[r2SCAN+rVV10] RbCaAs (No. 129), at 600 K: lattice thermal conductivity within one 100 nm grain (a) = 0.95 W/(m K), lattice thermal conductivity within one 100 nm grain (b) = 0.95 W/(m K), lattice thermal conductivity within one 100 nm grain (c) = 0.42 W/(m K)
[r2SCAN+SOC] calcium chromate (CaCrO4) (No. 63), conduction electrons: Seebeck coefficient at 600 K (doping 1e+18 per cm³) = -842 μV/K, Seebeck coefficient at 600 K (doping 1e+19 per cm³) = -643 μV/K, Seebeck coefficient at 600 K (doping 1e+20 per cm³) = -445 μV/K, Seebeck coefficient at 600 K (doping 1e+21 per cm³) = -250 μV/K
[r2SCAN+SOC] brannerite-type CdV2O6 (C2/m), electrons: Seebeck coefficient at 300 K (doping 1e+18 per cm³) = -733 μV/K, Seebeck coefficient at 300 K (doping 1e+19 per cm³) = -534 μV/K, Seebeck coefficient at 300 K (doping 1e+20 per cm³) = -338 μV/K, Seebeck coefficient at 300 K (doping 1e+21 per cm³) = -158 μV/K
[r2SCAN+rVV10] Rb3I2Cl (No. 164): highest phonon frequency = 145 cm-1, highest longitudinal phonon frequency at gamma = 145 cm-1, mean phonon frequency = 72 cm-1, Debye temperature of the mean phonon frequency = 139 K, widest phonon gap = 0 cm-1, zero point energy = 13.4 meV/atom
[r2SCAN+SOC] MgGeAs2 (I-42d), electrons: highest power factor over relaxation time (300 K) = 23 ×10¹⁰ W/(m K² s), highest power factor over relaxation time (600 K) = 60 ×10¹⁰ W/(m K² s), highest power factor over relaxation time (900 K) = 88 ×10¹⁰ W/(m K² s)
[DFT (r2SCAN)] Ca2CdP2 (No. 36): volume = 23.8 Å³/atom; vs measured: volume 23.95 Å³/atom (296 K, diffraction)
[r2SCAN+rVV10] Sr2Hf3S8 (No. 12), at 300 K: lattice thermal conductivity (a) = 3.0 W/(m K), lattice thermal conductivity (b) = 3.3 W/(m K), lattice thermal conductivity (c) = 4.3 W/(m K)
[r2SCAN+rVV10] BaSr2CaTe4 (No. 10), at 600 K: frequency below which heat is carried in 100 nm grains (50%) = 50 cm-1, frequency below which heat is carried in 100 nm grains (90%) = 90 cm-1